Crystal  Space group  Case  Method  Calculated E_gap [eV]  experimental value
Ca3Al2N4  C2/c  +1% uniaxial strain along [001]  HSE06@PBE  4.0  -
ScInN2  P4/nmm  -  HSE06 hybrid DFT  1.6  -
La2O6PbTi  R-3  -  mBJ  2.7  -
F6InY  P4/mmm  (110) biaxial strain, ε_∥ = +1.5%, ε_⊥ = 0  HSE06@PBE  6.5  -
CoFePt2  Cmmm  -  optB88-vdW  0.0  -
Al2InGaO6  P-3m1  -  mBJ  4.7  -
CdPbSSe  R3m  -  LDA (VWN)  1.0  -
Bi5SbSe2Te7  P3m1  -  HSEsol  0.3  -
2H-SiC  P63mc  +2.4% biaxial strain in the (10-10) plane  AM05  2.0  unstrained SiC (2H, P63mc): band gap 3.2 eV
AsIn5P4  R3m  +4.5% shear, axes [0001] and [1-100]  HSE06 hybrid DFT  1.0  -
CoNi3Si6Ti2  Amm2  +3% uniaxial deformation along [001]  DFT (PBEsol)  0.0  -
CoAgCu4  Pm  -  DFT (PBE)  0.0  -
LaLuMgS4  I4mm  -  vdW-DF-C09  1.6  -
MoS4W  P-6m2  (0001) biaxial strain, ε_∥ = +2%, ε_⊥ = 0  GW (G₀W₀@PBE)  1.1  unstrained MoS4W (alloy, P63/mmc): band gap 1.4 eV (photoluminescence at ambient conditions)
hexagonal gallium monosulfide  -  (0001)-plane biaxial strain: +3%  PBE+D3(BJ)  1.0  unstrained GaS (P63/mmc): band gap 2.4 eV (approximate)
CGeSn2  P-4m2  (001)-plane biaxial strain: +2%  DFT (PBE)  0.0  -